Simulation summary

[r2SCAN+rVV10] InGeTe3 in P-31m: lattice thermal conductivity along a at 300 K by the Boltzmann equation in r2SCAN = 2.26 W/(m K), lattice thermal conductivity along b at 300 K by the Boltzmann equation in r2SCAN = 2.26 W/(m K), lattice thermal conductivity along c at 300 K by the Boltzmann equation in r2SCAN = 0.77 W/(m K), free path beyond which half of the heat is carried at 300 K by the Boltzmann equation in r2SCAN = 35.9 nm, mean lattice thermal conductivity with one isotope of each element at 300 K by the Boltzmann equation in r2SCAN = 1.78 W/(m K), share of the heat-carrying phonons' scattering that is by four-phonon collisions at 300 K by the Boltzmann equation in r2SCAN = 7.2 % [observed: InGeTe3 (R-3): thermal conductivity 0.78 W/(m K) (polycrystal, 295 K, laser flash with Dulong-Petit heat capacity), thermal conductivity 1.083 W/(m K) (polycrystal, 300 K, less the electrons' part, total conductivity less the Wiedemann-Franz electronic part)]
[r2SCAN+rVV10] Ge2SiSe6 in C2/c: lattice thermal conductivity along a at 300 K by the Boltzmann equation in r2SCAN = 1.24 W/(m K), lattice thermal conductivity along b at 300 K by the Boltzmann equation in r2SCAN = 0.89 W/(m K), lattice thermal conductivity along c at 300 K by the Boltzmann equation in r2SCAN = 0.93 W/(m K), free path beyond which half of the heat is carried at 300 K by the Boltzmann equation in r2SCAN = 14.0 nm, mean lattice thermal conductivity with one isotope of each element at 300 K by the Boltzmann equation in r2SCAN = 1.04 W/(m K), share of the heat-carrying phonons' scattering that is by four-phonon collisions at 300 K by the Boltzmann equation in r2SCAN = 21.4 %
[r2SCAN] LaCuTeS in P2_1/c: lattice thermal conductivity along a at 300 K by the Boltzmann equation in r2SCAN = 1.51 W/(m K), lattice thermal conductivity along b at 300 K by the Boltzmann equation in r2SCAN = 2.25 W/(m K), lattice thermal conductivity along c at 300 K by the Boltzmann equation in r2SCAN = 1.56 W/(m K), free path beyond which half of the heat is carried at 300 K by the Boltzmann equation in r2SCAN = 28.3 nm, mean lattice thermal conductivity with one isotope of each element at 300 K by the Boltzmann equation in r2SCAN = 1.78 W/(m K), share of the heat-carrying phonons' scattering that is by four-phonon collisions at 300 K by the Boltzmann equation in r2SCAN = 9.0 %
[r2SCAN] NaNiIO6 in P312: lattice thermal conductivity along a at 300 K by the Boltzmann equation in r2SCAN = 18.77 W/(m K), lattice thermal conductivity along b at 300 K by the Boltzmann equation in r2SCAN = 18.77 W/(m K), lattice thermal conductivity along c at 300 K by the Boltzmann equation in r2SCAN = 1.60 W/(m K), free path beyond which half of the heat is carried at 300 K by the Boltzmann equation in r2SCAN = 40.7 nm, mean lattice thermal conductivity with one isotope of each element at 300 K by the Boltzmann equation in r2SCAN = 13.13 W/(m K), share of the heat-carrying phonons' scattering that is by four-phonon collisions at 300 K by the Boltzmann equation in r2SCAN = 10.8 %
[r2SCAN+rVV10] ordered BeTe0.75Se0.25 in P-4m2: lattice thermal conductivity along a at 300 K by the Boltzmann equation in r2SCAN = 46.95 W/(m K), lattice thermal conductivity along b at 300 K by the Boltzmann equation in r2SCAN = 46.95 W/(m K), lattice thermal conductivity along c at 300 K by the Boltzmann equation in r2SCAN = 33.18 W/(m K), free path beyond which half of the heat is carried at 300 K by the Boltzmann equation in r2SCAN = 125.4 nm, mean lattice thermal conductivity with one isotope of each element at 300 K by the Boltzmann equation in r2SCAN = 59.90 W/(m K), share of the heat-carrying phonons' scattering that is by four-phonon collisions at 300 K by the Boltzmann equation in r2SCAN = 7.0 %
[r2SCAN] NaInS2 in R-3m: lattice thermal conductivity along a at 300 K by the Boltzmann equation in r2SCAN = 3.36 W/(m K), lattice thermal conductivity along b at 300 K by the Boltzmann equation in r2SCAN = 3.36 W/(m K), lattice thermal conductivity along c at 300 K by the Boltzmann equation in r2SCAN = 1.89 W/(m K), free path beyond which half of the heat is carried at 300 K by the Boltzmann equation in r2SCAN = 11.9 nm, mean lattice thermal conductivity with one isotope of each element at 300 K by the Boltzmann equation in r2SCAN = 2.87 W/(m K), share of the heat-carrying phonons' scattering that is by four-phonon collisions at 300 K by the Boltzmann equation in r2SCAN = 9.5 %
[r2SCAN] MgAl2GeN4 in I-42m: lattice thermal conductivity along a at 300 K by the Boltzmann equation in r2SCAN = 93.57 W/(m K), lattice thermal conductivity along b at 300 K by the Boltzmann equation in r2SCAN = 93.57 W/(m K), lattice thermal conductivity along c at 300 K by the Boltzmann equation in r2SCAN = 90.02 W/(m K), free path beyond which half of the heat is carried at 300 K by the Boltzmann equation in r2SCAN = 191.7 nm, mean lattice thermal conductivity with one isotope of each element at 300 K by the Boltzmann equation in r2SCAN = 104.77 W/(m K), share of the heat-carrying phonons' scattering that is by four-phonon collisions at 300 K by the Boltzmann equation in r2SCAN = 1.4 %
[r2SCAN] In8BiAs7 (indium bismuth arsenide) in F-43m (remark: without scattering by electrons; metallic, and in good metals electrons carry most of the heat; the lattice part leaves out scattering by electrons, so may be too high): lattice thermal conductivity along a at 300 K by the Boltzmann equation in r2SCAN = 8.74 W/(m K), lattice thermal conductivity along b at 300 K by the Boltzmann equation in r2SCAN = 8.74 W/(m K), lattice thermal conductivity along c at 300 K by the Boltzmann equation in r2SCAN = 8.74 W/(m K), mean lattice thermal conductivity with one isotope of each element at 300 K by the Boltzmann equation in r2SCAN = 8.75 W/(m K), lattice thermal conductivity in its best direction at 300 K by the Boltzmann equation in r2SCAN = 8.74 W/(m K)
[r2SCAN+rVV10] Sc3InS6 (scandium indium sulfide) in R3: lattice thermal conductivity along a at 300 K by the Boltzmann equation in r2SCAN = 2.94 W/(m K), lattice thermal conductivity along b at 300 K by the Boltzmann equation in r2SCAN = 2.94 W/(m K), lattice thermal conductivity along c at 300 K by the Boltzmann equation in r2SCAN = 3.41 W/(m K), free path beyond which half of the heat is carried at 300 K by the Boltzmann equation in r2SCAN = 51.3 nm, mean lattice thermal conductivity with one isotope of each element at 300 K by the Boltzmann equation in r2SCAN = 3.10 W/(m K), share of the heat-carrying phonons' scattering that is by four-phonon collisions at 300 K by the Boltzmann equation in r2SCAN = 6.2 %
[r2SCAN+rVV10] CuBeGaSe3 in Cm: lattice thermal conductivity along a at 300 K by the Boltzmann equation in r2SCAN = 11.15 W/(m K), lattice thermal conductivity along b at 300 K by the Boltzmann equation in r2SCAN = 13.06 W/(m K), lattice thermal conductivity along c at 300 K by the Boltzmann equation in r2SCAN = 10.16 W/(m K), free path beyond which half of the heat is carried at 300 K by the Boltzmann equation in r2SCAN = 165.0 nm, mean lattice thermal conductivity with one isotope of each element at 300 K by the Boltzmann equation in r2SCAN = 11.84 W/(m K), share of the heat-carrying phonons' scattering that is by four-phonon collisions at 300 K by the Boltzmann equation in r2SCAN = 12.2 %
[r2SCAN] Mg2Co3AlS8 in R-3m: lattice thermal conductivity along a at 300 K by the Boltzmann equation in r2SCAN = 18.73 W/(m K), lattice thermal conductivity along b at 300 K by the Boltzmann equation in r2SCAN = 18.73 W/(m K), lattice thermal conductivity along c at 300 K by the Boltzmann equation in r2SCAN = 17.30 W/(m K), free path beyond which half of the heat is carried at 300 K by the Boltzmann equation in r2SCAN = 109.3 nm, mean lattice thermal conductivity with one isotope of each element at 300 K by the Boltzmann equation in r2SCAN = 18.51 W/(m K), share of the heat-carrying phonons' scattering that is by four-phonon collisions at 300 K by the Boltzmann equation in r2SCAN = 3.4 %
[r2SCAN] Mn3OF5 in C2/m (remark: without scattering by spins): lattice thermal conductivity along a at 300 K by the Boltzmann equation in r2SCAN = 4.51 W/(m K), lattice thermal conductivity along b at 300 K by the Boltzmann equation in r2SCAN = 3.87 W/(m K), lattice thermal conductivity along c at 300 K by the Boltzmann equation in r2SCAN = 3.87 W/(m K), mean lattice thermal conductivity with one isotope of each element at 300 K by the Boltzmann equation in r2SCAN = 4.23 W/(m K), lattice thermal conductivity in its best direction at 300 K by the Boltzmann equation in r2SCAN = 5.09 W/(m K)
[r2SCAN] ScAsTe in Pnma: lattice thermal conductivity along a at 300 K by the Boltzmann equation in r2SCAN = 4.34 W/(m K), lattice thermal conductivity along b at 300 K by the Boltzmann equation in r2SCAN = 5.76 W/(m K), lattice thermal conductivity along c at 300 K by the Boltzmann equation in r2SCAN = 3.39 W/(m K), free path beyond which half of the heat is carried at 300 K by the Boltzmann equation in r2SCAN = 27.4 nm, mean lattice thermal conductivity with one isotope of each element at 300 K by the Boltzmann equation in r2SCAN = 4.55 W/(m K), share of the heat-carrying phonons' scattering that is by four-phonon collisions at 300 K by the Boltzmann equation in r2SCAN = 4.1 %
[r2SCAN+rVV10] wurtzite MgSe in P63mc: lattice thermal conductivity along a at 300 K by the Boltzmann equation in r2SCAN = 21.99 W/(m K), lattice thermal conductivity along b at 300 K by the Boltzmann equation in r2SCAN = 21.99 W/(m K), lattice thermal conductivity along c at 300 K by the Boltzmann equation in r2SCAN = 25.99 W/(m K), free path beyond which half of the heat is carried at 300 K by the Boltzmann equation in r2SCAN = 80.0 nm, mean lattice thermal conductivity with one isotope of each element at 300 K by the Boltzmann equation in r2SCAN = 25.52 W/(m K), share of the heat-carrying phonons' scattering that is by four-phonon collisions at 300 K by the Boltzmann equation in r2SCAN = 19.5 %
[r2SCAN] Na3BP2 in P2_1/c: lattice thermal conductivity along a at 300 K by the Boltzmann equation in r2SCAN = 0.93 W/(m K), lattice thermal conductivity along b at 300 K by the Boltzmann equation in r2SCAN = 0.87 W/(m K), lattice thermal conductivity along c at 300 K by the Boltzmann equation in r2SCAN = 1.18 W/(m K), free path beyond which half of the heat is carried at 300 K by the Boltzmann equation in r2SCAN = 9.2 nm, mean lattice thermal conductivity with one isotope of each element at 300 K by the Boltzmann equation in r2SCAN = 1.00 W/(m K), share of the heat-carrying phonons' scattering that is by four-phonon collisions at 300 K by the Boltzmann equation in r2SCAN = 22.8 %
[r2SCAN+rVV10] BiGaS3 in P21/m: lattice thermal conductivity along a at 300 K by the Boltzmann equation in r2SCAN = 1.06 W/(m K), lattice thermal conductivity along b at 300 K by the Boltzmann equation in r2SCAN = 6.49 W/(m K), lattice thermal conductivity along c at 300 K by the Boltzmann equation in r2SCAN = 1.89 W/(m K), free path beyond which half of the heat is carried at 300 K by the Boltzmann equation in r2SCAN = 30.2 nm, mean lattice thermal conductivity with one isotope of each element at 300 K by the Boltzmann equation in r2SCAN = 3.20 W/(m K), share of the heat-carrying phonons' scattering that is by four-phonon collisions at 300 K by the Boltzmann equation in r2SCAN = 9.0 %
[r2SCAN+rVV10] ottemannite Sn2S3: lattice thermal conductivity along a at 300 K by the Boltzmann equation in r2SCAN = 0.97 W/(m K), lattice thermal conductivity along b at 300 K by the Boltzmann equation in r2SCAN = 4.51 W/(m K), lattice thermal conductivity along c at 300 K by the Boltzmann equation in r2SCAN = 0.77 W/(m K), free path beyond which half of the heat is carried at 300 K by the Boltzmann equation in r2SCAN = 13.9 nm, mean lattice thermal conductivity with one isotope of each element at 300 K by the Boltzmann equation in r2SCAN = 2.13 W/(m K), share of the heat-carrying phonons' scattering that is by four-phonon collisions at 300 K by the Boltzmann equation in r2SCAN = 11.7 %
[r2SCAN] LiGd4CuO8 in Cmmm (remark: without scattering by spins): lattice thermal conductivity along a at 300 K by the Boltzmann equation in r2SCAN = 5.02 W/(m K), lattice thermal conductivity along b at 300 K by the Boltzmann equation in r2SCAN = 3.32 W/(m K), lattice thermal conductivity along c at 300 K by the Boltzmann equation in r2SCAN = 4.95 W/(m K), mean lattice thermal conductivity with one isotope of each element at 300 K by the Boltzmann equation in r2SCAN = 4.46 W/(m K), lattice thermal conductivity in its best direction at 300 K by the Boltzmann equation in r2SCAN = 5.02 W/(m K)
[r2SCAN+rVV10] MgGaAlTe4 (magnesium gallium aluminum telluride) in I-4: lattice thermal conductivity along a at 300 K by the Boltzmann equation in r2SCAN = 4.25 W/(m K), lattice thermal conductivity along b at 300 K by the Boltzmann equation in r2SCAN = 4.25 W/(m K), lattice thermal conductivity along c at 300 K by the Boltzmann equation in r2SCAN = 5.71 W/(m K), free path beyond which half of the heat is carried at 300 K by the Boltzmann equation in r2SCAN = 82.5 nm, mean lattice thermal conductivity with one isotope of each element at 300 K by the Boltzmann equation in r2SCAN = 4.85 W/(m K), share of the heat-carrying phonons' scattering that is by four-phonon collisions at 300 K by the Boltzmann equation in r2SCAN = 9.0 %
[r2SCAN] Ga8BiAs7 (gallium bismuth arsenide) in F-43m: lattice thermal conductivity along a at 300 K by the Boltzmann equation in r2SCAN = 18.58 W/(m K), lattice thermal conductivity along b at 300 K by the Boltzmann equation in r2SCAN = 18.58 W/(m K), lattice thermal conductivity along c at 300 K by the Boltzmann equation in r2SCAN = 18.58 W/(m K), free path beyond which half of the heat is carried at 300 K by the Boltzmann equation in r2SCAN = 107.7 nm, mean lattice thermal conductivity with one isotope of each element at 300 K by the Boltzmann equation in r2SCAN = 18.83 W/(m K), share of the heat-carrying phonons' scattering that is by four-phonon collisions at 300 K by the Boltzmann equation in r2SCAN = 9.0 %
[r2SCAN] ordered AgGaTe0.5Se1.5 in C2: lattice thermal conductivity along a at 300 K by the Boltzmann equation in r2SCAN = 0.79 W/(m K), lattice thermal conductivity along b at 300 K by the Boltzmann equation in r2SCAN = 0.74 W/(m K), lattice thermal conductivity along c at 300 K by the Boltzmann equation in r2SCAN = 0.88 W/(m K), free path beyond which half of the heat is carried at 300 K by the Boltzmann equation in r2SCAN = 11.6 nm, mean lattice thermal conductivity with one isotope of each element at 300 K by the Boltzmann equation in r2SCAN = 0.80 W/(m K), share of the heat-carrying phonons' scattering that is by four-phonon collisions at 300 K by the Boltzmann equation in r2SCAN = 25.7 %
[r2SCAN+rVV10] CaSc2Te4 (calcium scandium telluride) in P2/m: lattice thermal conductivity along a at 300 K by the Boltzmann equation in r2SCAN = 4.80 W/(m K), lattice thermal conductivity along b at 300 K by the Boltzmann equation in r2SCAN = 5.78 W/(m K), lattice thermal conductivity along c at 300 K by the Boltzmann equation in r2SCAN = 3.17 W/(m K), free path beyond which half of the heat is carried at 300 K by the Boltzmann equation in r2SCAN = 26.3 nm, mean lattice thermal conductivity with one isotope of each element at 300 K by the Boltzmann equation in r2SCAN = 4.56 W/(m K), share of the heat-carrying phonons' scattering that is by four-phonon collisions at 300 K by the Boltzmann equation in r2SCAN = 6.7 %
[r2SCAN] BaGa2GeSe6 in P1: lattice thermal conductivity along a at 300 K by the Boltzmann equation in r2SCAN = 0.63 W/(m K), lattice thermal conductivity along b at 300 K by the Boltzmann equation in r2SCAN = 0.64 W/(m K), lattice thermal conductivity along c at 300 K by the Boltzmann equation in r2SCAN = 0.58 W/(m K), free path beyond which half of the heat is carried at 300 K by the Boltzmann equation in r2SCAN = 11.6 nm, mean lattice thermal conductivity with one isotope of each element at 300 K by the Boltzmann equation in r2SCAN = 0.64 W/(m K), share of the heat-carrying phonons' scattering that is by four-phonon collisions at 300 K by the Boltzmann equation in r2SCAN = 15.0 % [observed: BaGa2GeSe6 (R3): thermal conductivity 0.63 W/(m K) (in the basal plane, 298 K), thermal conductivity 0.76 W/(m K) (along c, 298 K)]
[r2SCAN] pyrochlore La2Sn2O7: lattice thermal conductivity along a at 300 K by the Boltzmann equation in r2SCAN = 7.15 W/(m K), lattice thermal conductivity along b at 300 K by the Boltzmann equation in r2SCAN = 7.15 W/(m K), lattice thermal conductivity along c at 300 K by the Boltzmann equation in r2SCAN = 7.15 W/(m K), free path beyond which half of the heat is carried at 300 K by the Boltzmann equation in r2SCAN = 125.5 nm, mean lattice thermal conductivity with one isotope of each element at 300 K by the Boltzmann equation in r2SCAN = 7.17 W/(m K), share of the heat-carrying phonons' scattering that is by four-phonon collisions at 300 K by the Boltzmann equation in r2SCAN = 6.0 %
[r2SCAN] BaDyCuTe3 (barium dysprosium copper telluride) in Cmcm: lattice thermal conductivity along a at 300 K by the Boltzmann equation in r2SCAN = 2.02 W/(m K), lattice thermal conductivity along b at 300 K by the Boltzmann equation in r2SCAN = 0.81 W/(m K), lattice thermal conductivity along c at 300 K by the Boltzmann equation in r2SCAN = 1.08 W/(m K), free path beyond which half of the heat is carried at 300 K by the Boltzmann equation in r2SCAN = 17.1 nm, mean lattice thermal conductivity with one isotope of each element at 300 K by the Boltzmann equation in r2SCAN = 1.31 W/(m K), share of the heat-carrying phonons' scattering that is by four-phonon collisions at 300 K by the Boltzmann equation in r2SCAN = 13.6 %
[r2SCAN] ZnGaAsS in R3m: lattice thermal conductivity along a at 300 K by the Boltzmann equation in r2SCAN = 20.43 W/(m K), lattice thermal conductivity along b at 300 K by the Boltzmann equation in r2SCAN = 20.43 W/(m K), lattice thermal conductivity along c at 300 K by the Boltzmann equation in r2SCAN = 20.00 W/(m K), free path beyond which half of the heat is carried at 300 K by the Boltzmann equation in r2SCAN = 197.8 nm, mean lattice thermal conductivity with one isotope of each element at 300 K by the Boltzmann equation in r2SCAN = 20.85 W/(m K), share of the heat-carrying phonons' scattering that is by four-phonon collisions at 300 K by the Boltzmann equation in r2SCAN = 9.8 %
[r2SCAN] ZrSnO4 in Cmmm: lattice thermal conductivity along a at 300 K by the Boltzmann equation in r2SCAN = 24.21 W/(m K), lattice thermal conductivity along b at 300 K by the Boltzmann equation in r2SCAN = 25.82 W/(m K), lattice thermal conductivity along c at 300 K by the Boltzmann equation in r2SCAN = 39.23 W/(m K), free path beyond which half of the heat is carried at 300 K by the Boltzmann equation in r2SCAN = 63.0 nm, mean lattice thermal conductivity with one isotope of each element at 300 K by the Boltzmann equation in r2SCAN = 30.60 W/(m K), share of the heat-carrying phonons' scattering that is by four-phonon collisions at 300 K by the Boltzmann equation in r2SCAN = 3.7 %
[r2SCAN] Zn2VN3 (zinc vanadium nitride) in Cmc2_1: lattice thermal conductivity along a at 300 K by the Boltzmann equation in r2SCAN = 27.16 W/(m K), lattice thermal conductivity along b at 300 K by the Boltzmann equation in r2SCAN = 27.00 W/(m K), lattice thermal conductivity along c at 300 K by the Boltzmann equation in r2SCAN = 28.63 W/(m K), free path beyond which half of the heat is carried at 300 K by the Boltzmann equation in r2SCAN = 290.3 nm, mean lattice thermal conductivity with one isotope of each element at 300 K by the Boltzmann equation in r2SCAN = 28.58 W/(m K), share of the heat-carrying phonons' scattering that is by four-phonon collisions at 300 K by the Boltzmann equation in r2SCAN = 6.1 %
[r2SCAN] Cu3AsSe2S2 in Pmn21 (remark: without scattering by electrons): lattice thermal conductivity along a at 300 K by the Boltzmann equation in r2SCAN = 2.84 W/(m K), lattice thermal conductivity along b at 300 K by the Boltzmann equation in r2SCAN = 2.31 W/(m K), lattice thermal conductivity along c at 300 K by the Boltzmann equation in r2SCAN = 2.80 W/(m K), mean lattice thermal conductivity with one isotope of each element at 300 K by the Boltzmann equation in r2SCAN = 2.66 W/(m K), lattice thermal conductivity in its best direction at 300 K by the Boltzmann equation in r2SCAN = 2.84 W/(m K)
[r2SCAN+rVV10] Bi2Te2Se in R-3m: lattice thermal conductivity along a at 300 K by the Boltzmann equation in r2SCAN = 2.45 W/(m K), lattice thermal conductivity along b at 300 K by the Boltzmann equation in r2SCAN = 2.45 W/(m K), lattice thermal conductivity along c at 300 K by the Boltzmann equation in r2SCAN = 0.74 W/(m K), free path beyond which half of the heat is carried at 300 K by the Boltzmann equation in r2SCAN = 35.6 nm, mean lattice thermal conductivity with one isotope of each element at 300 K by the Boltzmann equation in r2SCAN = 1.89 W/(m K), share of the heat-carrying phonons' scattering that is by four-phonon collisions at 300 K by the Boltzmann equation in r2SCAN = 7.5 % [observed: thermal conductivity 1.26 W/(m K) (in the basal plane, 300 K, less the electrons' part, lattice part), thermal conductivity 0.013 W/(cm K), or 1.3 W/(m K) (300 K, lattice part, n-type)]
[r2SCAN] CuIn2PS2 in I-4m2: lattice thermal conductivity along a at 300 K by the Boltzmann equation in r2SCAN = 8.70 W/(m K), lattice thermal conductivity along b at 300 K by the Boltzmann equation in r2SCAN = 8.70 W/(m K), lattice thermal conductivity along c at 300 K by the Boltzmann equation in r2SCAN = 6.58 W/(m K), free path beyond which half of the heat is carried at 300 K by the Boltzmann equation in r2SCAN = 166.2 nm, mean lattice thermal conductivity with one isotope of each element at 300 K by the Boltzmann equation in r2SCAN = 8.02 W/(m K), share of the heat-carrying phonons' scattering that is by four-phonon collisions at 300 K by the Boltzmann equation in r2SCAN = 20.4 %
[r2SCAN+rVV10] In2SiTe in I-42d: lattice thermal conductivity along a at 300 K by the Boltzmann equation in r2SCAN = 6.55 W/(m K), lattice thermal conductivity along b at 300 K by the Boltzmann equation in r2SCAN = 6.55 W/(m K), lattice thermal conductivity along c at 300 K by the Boltzmann equation in r2SCAN = 5.44 W/(m K), free path beyond which half of the heat is carried at 300 K by the Boltzmann equation in r2SCAN = 103.6 nm, mean lattice thermal conductivity with one isotope of each element at 300 K by the Boltzmann equation in r2SCAN = 6.27 W/(m K), share of the heat-carrying phonons' scattering that is by four-phonon collisions at 300 K by the Boltzmann equation in r2SCAN = 19.9 %